DFT results

tungsten molybdenum oxide (WMoO6) in P4/mmm, no. 123, pressurized to 16 GPa by MACE-MPA-0 (machine-learned potential) => atomic volume 13.4 Å³ per atom
orthorhombic ZnSb in Pbca, at 6 GPa by PET-OMat-S (machine-learned potential) => atomic volume 22.9 Å³ per atom; vs expt.: ZnSb (Pbca) at ambient pressure: volume = 24.41 Å³/atom (diffraction)
pyrite-type CdS2 in Pa-3, no. 205 by PET-OMAD-S (machine-learned potential) => atomic volume 20.7 Å³ per atom
Ge2ZrTiO6 in I4mm, no. 107 by r2SCAN+rVV10 => atomic volume 13.2 Å³ per atom
iron carbide (Fe3C) in Pnma, no. 62, biaxial ε∥ = +1.5%, (100) plane by DFT-PBEsol => atomic volume 9.2 Å³ per atom; vs expt.: unstrained Fe3C (Pnma): volume = 9.68 Å³/atom (160 K, diffraction)
potassium scandium oxide (KScO2) in R-3m, no. 166, [1-100] axis strained uniaxially by +3% by PET-MAD-S 1.6 (machine-learned potential) => atomic volume 13.9 Å³ per atom
Ga2AlAg3S3Se3 in Cm, no. 8 by r2SCAN+D3(BJ) => atomic volume 22.2 Å³ per atom
rock-salt SnTe in Fm-3m by DFT-PBEsol => atomic volume 31.1 Å³ per atom; vs expt.: volume = 31.55 Å³/atom (diffraction)
Sb2AlAs3 in P3m1, no. 156 by PBE+D3(BJ) (remark: doubtful: it relaxed to a cell whose proportions differ from the given one's by over 8%) => atomic volume 28.8 Å³ per atom
SiGe in P-3m1, no. 164, biaxial ε∥ = +2.4%, (0001) plane by GFN1-xTB (tight binding) => atomic volume 23.9 Å³ per atom
GaB3N2As2 in R3m, no. 160 by DFT-PBEsol => atomic volume 11.2 Å³ per atom
monoclinic BiBaO3 in C2/m, no. 12 by vdW-DF2 => atomic volume 18.4 Å³ per atom; vs expt.: volume = 16.42 Å³/atom (diffraction)
berndtite (SnS2) in P-3m1, no. 164 by PBE+D3(BJ) => atomic volume 22.5 Å³ per atom
tungsten molybdenum sulfide (WMoS4) in Pm, no. 6 by MACE-MPA-0+D3(BJ) (machine-learned potential) => atomic volume 17.7 Å³ per atom
Sn5Si3 in Cm by DFT-PBEsol => atomic volume 28.7 Å³ per atom
face-centered cubic Au by r2SCAN+D3(BJ) => atomic volume 17.5 Å³ per atom; vs expt.: volume = 16.96 Å³/atom (diffraction)